DFT results

Ti3W3Al2C4 (P3m1) by PET-OMat-S (machine-learned potential) -> bulk modulus 208 GPa
LiAlPtSn (F-43m) by DFT-PBEsol -> bulk modulus 108 GPa
W4FeNiB4 (C2/m) by MACE-MPA-0 (machine-learned potential) -> bulk modulus 369 GPa
Ta (Im-3m) by DFT-PBE -> bulk modulus 196 GPa [measured: bulk modulus 196.3 GPa (bcc, polycrystal, 298 K)]
Co2Cu (I4/mmm) by MACE-MPA-0 (machine-learned potential) -> bulk modulus 167 GPa
PbPtS4 (P-3m1) by optB88-vdW -> bulk modulus 45 GPa
ZrV2N3 (P-3m1) by PET-OMAD-S (machine-learned potential) -> bulk modulus 275 GPa
NiAs-type PtBi (P63/mmc) by optB88-vdW -> bulk modulus 99 GPa
BaSe (P63/mmc), at 0.5 GPa, started as P63/mmc by DFT (r2SCAN) -> bulk modulus 39 GPa [measured: BaSe (Fm-3m): bulk modulus 43 GPa (high-pressure x-ray diffraction)]
W2Nb3 (Fmmm) by PET-MAD-S 1.6 (machine-learned potential) -> bulk modulus 150 GPa
Sn2SSe (R-3m), constrained to the Pb2SSe lattice by DFT-PBE -> bulk modulus 36 GPa
2H beta-gallium(II) selenide by rev-vdW-DF2 -> bulk modulus 29 GPa [measured: GaSe (P-6m2): bulk modulus 35.5 GPa (synchrotron X-ray diffraction in a diamond anvil cell)]
PtPdSi2 (P21/m) by PET-OMat-S (machine-learned potential) -> bulk modulus 157 GPa
lead fluosilicate (R-3) by SevenNet-0 (machine-learned potential) -> bulk modulus 14 GPa
RuCuAl (F-43m) by PET-OMat-S (machine-learned potential) -> bulk modulus 149 GPa
TiHf2NbO8 (C2/m) by PET-OMat-S (machine-learned potential) -> bulk modulus 211 GPa